Calculated properties

When CsGeSe3 (space group P-1) (on the lattice of CsSnSe3) is calculated with DSH, the calculated band gap E_g is 2.53 eV. When TiMoHfC₃ (space group P3m1) is calculated with DFT-PBEsol, the calculated band gap E_g is 0.00 eV. We ran HSE06+D3 on 1T-HfSe₂ (+4.5% shear deformation between [11̄00] and [0001]) and found that its calculated band gap E_g is 1.10 eV. As measured, unstrained HfSe2 (1T octahedral layered, P-3m1) has a band gap of 1.13 eV. We ran HSE12s on Ca₄InGa₅Si₂ (space group Imm2) and found that its calculated band gap E_g is 0.00 eV. We ran optB88-vdW on WRu₅Si₄ (space group P4/mmm) and found that its calculated band gap E_g is 0.00 eV. We ran DFT-HSE06 on In₂N (space group R3̄m) and found that its calculated band gap E_g is 0.00 eV. When NaBaAgVSe4 (space group I-4) is calculated with optB88-vdW, the calculated band gap E_g is 0.00 eV. When Cl (space group P2₁/c) (at 3 GPa) is calculated with QSGW, the calculated band gap E_g is 5.49 eV. When TaGeAs (space group P3₂12) is calculated with HSE12s, the calculated band gap E_g is 0.00 eV. When GaAl₂As₂Sb (space group I4̄m2) (under uniaxial strain of +0.75% in the [100] direction) is calculated with DFT-HSE06, the calculated band gap E_g is 1.64 eV. When SrInAlGe₂ (space group P3m1) is calculated with DFT-HSE06, the calculated band gap E_g is 0.00 eV. We ran DFT-HSE06 on Au2CdSiS3Te (space group Cm) and found that its calculated band gap E_g is 0.99 eV.